Calculated properties

Compound	Symmetry	Case	Theory	Result	expt.
CoCd	P-6m2	-	MACE-MPA-0 (machine-learned potential)	elastic constant C44 40.64 GPa; VRH Poisson's ratio 0.349; longitudinal wave speed c_L in a polycrystal 4.273 km/s; transverse acoustic velocity v_T in polycrystalline form 2.056 km/s; Debye temperature from elastic constants 274.4 K	-
Li₂ZrWO₆	R3	-	PET-OMat-S+D3(BJ) (machine-learned potential)	elastic constant C44 83.20 GPa; VRH Poisson's ratio 0.239; longitudinal wave speed c_L in a polycrystal 6.183 km/s; transverse acoustic velocity v_T in polycrystalline form 3.620 km/s; Debye temperature from elastic constants 540.2 K	-
FePtNi6	P4/mmm	-	PET-OMat-S (machine-learned potential)	elastic constant C44 120.9 GPa	-
AuInSe2	P3m1	-	SevenNet-l3i5 (machine-learned potential)	elastic constant C44 3.41 GPa	-
bct Pa	-	-	PET-OMat-S (machine-learned potential)	elastic constant C44 65.44 GPa; VRH Poisson's ratio 0.317	-
As2Sb2SeTe5	R3m	-	SevenNet-0+D3(BJ) (machine-learned potential)	elastic constant C44 11.40 GPa; VRH Poisson's ratio 0.404; longitudinal wave speed c_L in a polycrystal 3.029 km/s; transverse acoustic velocity v_T in polycrystalline form 1.216 km/s; Debye temperature from elastic constants 134.5 K	-
Mg₅S₃Se₂	I-4m2	-	PET-OMAD-S (machine-learned potential)	elastic constant C44 21.38 GPa; VRH Poisson's ratio 0.368; longitudinal wave speed c_L in a polycrystal 5.239 km/s; transverse acoustic velocity v_T in polycrystalline form 2.395 km/s; Debye temperature from elastic constants 278.9 K	-
NbMoAl10	P312	-	PET-OMat-S (machine-learned potential)	elastic constant C44 106.9 GPa	-
Ag₄FCl₃	P4/mmm	-	PBEsol	elastic constant C44 -2.68 GPa	-
ScGaO₃	R32	-	MACE-MPA-0 (machine-learned potential)	elastic constant C44 68.35 GPa	-
Hf₂TaC₃	P-3m1	-	SevenNet-l3i5 (machine-learned potential)	elastic constant C44 185.3 GPa	-
Ti₄InAlC₂	P-6m2	-	PET-OMAD-S (machine-learned potential)	elastic constant C44 87.34 GPa	-
CaF2-type CoSi₂	-	-	PBEsol	elastic constant C44 93.10 GPa; isotropically averaged Drude plasma energy 6.469 eV; product of resistivity and electron mean free path, averaged over directions 9.189 10⁻¹⁶ Ω m²; VRH Poisson's ratio 0.334; longitudinal wave speed c_L in a polycrystal 7.568 km/s; transverse acoustic velocity v_T in polycrystalline form 3.783 km/s	C44 84 GPa (single crystal, 298 K, ultrasonic), plasma energy 5.8 eV (optical)
CsKHCl	P4mm	-	optB88-vdW	elastic constant C44 -0.01 GPa	-
YBa₂NbO₆	P4/mmm	-	MACE-MPA-0 (machine-learned potential)	elastic constant C44 49.81 GPa	-
Al4NP2As	R3m	-	GFN1-xTB (tight binding)	elastic constant C44 26.00 GPa	-
Zr₃Ta₃Al₂C₄	P3m1	-	MACE-MPA-0 (machine-learned potential)	elastic constant C44 113.6 GPa; VRH Poisson's ratio 0.254; longitudinal wave speed c_L in a polycrystal 6.239 km/s; transverse acoustic velocity v_T in polycrystalline form 3.584 km/s; Debye temperature from elastic constants 486.9 K	-
face-centered cubic Ru	-	-	PBE	elastic constant C44 241.4 GPa; VRH Poisson's ratio 0.251; longitudinal wave speed c_L in a polycrystal 6.738 km/s; transverse acoustic velocity v_T in polycrystalline form 3.887 km/s; Debye temperature from elastic constants 535.1 K	Ru (P63/mmc): longitudinal speed of sound 6530 m/s, Debye temperature 600 K (0 K); Ru (hcp, P63/mmc): Poisson's ratio 0.25, transverse speed of sound 3.74 km/s
SnSiC₂	P3m1	P3m1 ordered phase, 38% dissimilar pairs	PET-MAD-S 1.6 (machine-learned potential)	elastic constant C44 101.2 GPa; frequency of the highest optical mode at Γ in the computed cell 907.5 cm⁻¹; E_rel (reference: P3m1 ordering, 25% unlike pairs) -6.312 meV per atom	-
Nb₆PtPd	P4/mmm	-	PET-OMat-S (machine-learned potential)	elastic constant C44 48.41 GPa	-
La₆HgInC₂	P4/mmm	-	SevenNet-0 (machine-learned potential)	elastic constant C44 15.61 GPa	-
Hf₂CN	P4/mmm	-	PET-OMat-S (machine-learned potential)	elastic constant C44 155.7 GPa	-
fcc NbH₂	-	-	PBE	elastic constant C44 89.91 GPa; VRH Poisson's ratio 0.303; longitudinal wave speed c_L in a polycrystal 6.587 km/s; transverse acoustic velocity v_T in polycrystalline form 3.503 km/s; Debye temperature from elastic constants 586.4 K	-
MnVP₂	P-3m1	-	PET-OMat-S (machine-learned potential)	elastic constant C44 201.9 GPa; VRH Poisson's ratio 0.237; longitudinal wave speed c_L in a polycrystal 6.974 km/s; transverse acoustic velocity v_T in polycrystalline form 4.094 km/s; Debye temperature from elastic constants 577.9 K	-
SrAl2TiO6	P-3m1	-	MACE-MPA-0 (machine-learned potential)	elastic constant C44 96.60 GPa	-
Cs₃Sr	Pm-3m	-	optB88-vdW	elastic constant C44 2.69 GPa; VRH Poisson's ratio 0.328	-
fcc Cu	-	-	PBE+D3(BJ)	elastic constant C44 95.80 GPa; VRH Poisson's ratio 0.335; longitudinal wave speed c_L in a polycrystal 5.143 km/s; transverse acoustic velocity v_T in polycrystalline form 2.564 km/s; Debye temperature from elastic constants 380.1 K	C44 75.4 GPa (at room temperature, by averaging published measurements, on single crystals), Poisson's ratio 0.34 (isotropic), longitudinal speed of sound 5.01 km/s (298 K), transverse speed of sound 2.25 km/s (torsion wave in bar), Debye temperature 310 K (fcc, 298 K)
MoOs₂Al	Fm-3m	-	PBEsol	elastic constant C44 148.0 GPa; VRH Poisson's ratio 0.318; longitudinal wave speed c_L in a polycrystal 5.592 km/s; transverse acoustic velocity v_T in polycrystalline form 2.889 km/s; Debye temperature from elastic constants 398.2 K	-
Zr₃Ti₄N₇	R3m	-	MACE-MPA-0 (machine-learned potential)	elastic constant C44 156.4 GPa	-
AlTaCSi	R3m	-	PET-OMAD-S (machine-learned potential)	elastic constant C44 77.41 GPa; VRH Poisson's ratio 0.283; longitudinal wave speed c_L in a polycrystal 5.921 km/s; transverse acoustic velocity v_T in polycrystalline form 3.255 km/s; Debye temperature from elastic constants 459.3 K	-
TiSSe	P3m1	on the lattice of HfSSe	PBE+D3(BJ)	elastic constant C44 8.66 GPa	-
Ge5SnN8	I-4	-	PET-OMat-S (machine-learned potential)	elastic constant C44 116.2 GPa	-